{"compound": "tetragonal O6SeW", "space_group": "P4mm, tetragonal", "method": "DFT (PBEsol)", "volume [Å³ per atom]": 13.0}
{"compound": "NaCl-type ILi", "system": "P = 3 GPa", "method": "DFT (r2SCAN)", "remark": "without LO-TO splitting", "highest zone-center phonon [cm⁻¹]": 195, "lab value": "ILi (Fm-3m): highest zone-centre phonon = 144 cm⁻¹ (film, far-infrared transmission)"}